DFT results

When trigonal Sn2GeSeTe2 (P3m1, #156) is calculated with HSE06@PBE (remark: doubtful: the step to a band edge, which was taken from another method's bands, may not hold here), the calculated energy gap is 0.4 eV.
We ran DFT-PBEsol on rhombohedral AgCu4PdSn2 (R3m, #160) and found that its near-Fermi-level density of states (DOS, window half-width ≈ 0.2 eV) is 0.280 states/eV per atom.
We ran DFT-PBEsol on cubic perovskite PbSnO3 and found that its a-axis length is 4.066 Å, its ρ is 9.234 g cm⁻³, its average nearest-neighbor distance is 2.202 Å, its shortest bond length from Sn to its first coordination sphere is 2.033 Å and its d_max from Sn to its first coordination shell is 2.033 Å. When PbSnO3 (phase not stated) is measured, the density is 8.1 g/cm³.
When RbLiNb2O6 (R32) (on the lattice of KLiNb2O6) is calculated with DFT-PBEsol, the average nearest-neighbor distance is 2.072 Å and the average nearest-neighbor distance at the 12-coordinate Rb site is 2.780 Å.
We ran PET-MAD-S 1.6 (machine-learned potential) on TiZr2NbN4 (Cmmm) and found that its average volume per atom is 11 Å^3/atom.
We ran PET-OMat-S (machine-learned potential) on orthorhombic MoCoSiGe (Pmm2, #25) and found that its average volume per atom is 13 Å^3/atom.
When hexagonal ordered Cd0.5Zn0.5O (P-6m2, #187) is calculated with DFT-PBEsol (remark: doubtful: it includes the strain energy of another functional's geometry), the formation enthalpy is -1.1 eV per atom.
When cubic CdF2 is calculated with DFT-PBEsol, the average volume per atom is 13 Å^3/atom. Experiment gives it a volume of 13.03 Å³/atom (diffraction).
We ran PET-OMat-S (machine-learned potential) on trigonal SnSi5C6 (P3m1, #156) (at 6 GPa) and found that its average volume per atom is 11 Å^3/atom.
We ran DFT-PBE on orthorhombic AgBF4 (Cmcm, #63) (remark: doubtful) and found that its m_h* (harmonic average over directions) is 4.681 m0.
We ran MACE-MPA-0 (machine-learned potential) on monoclinic Pb3Zr2TiO9 (Pm, #6) (+0.8% biaxial strain parallel to (010)) and found that its average volume per atom is 15 Å^3/atom.
When CaMg2Sb2 (P-3m1) (+2.4% uniaxial strain along [1-100], other dimensions held) is calculated with DFT-PBE, the CBM effective mass is 0.30 m0.
We ran DFT-PBEsol on VSiC2 (P3m1) and found that its average volume per atom is 11 Å^3/atom.
When tetragonal CrMn2GaN (P4/mmm, #123) (-3% biaxial (001) strain at constant perpendicular cell length) is calculated with DFT (LDA), the average nearest-neighbor distance is 1.958 Å, the shortest bond length from Cr to its first coordination sphere is 1.801 Å and the d_max from Cr to its first coordination shell is 1.801 Å.
We ran DFT (r2SCAN) on tetragonal ordered Sn0.75Ge0.25O2 (I-42m, #121) (at 15 GPa) and found that its calculated energy gap is 2.5 eV.
When HfZr3N4 (R-3m) is calculated with DFT-PBEsol, the near-Fermi-level density of states (DOS, window half-width ≈ 0.2 eV) is 0.316 states/eV per atom.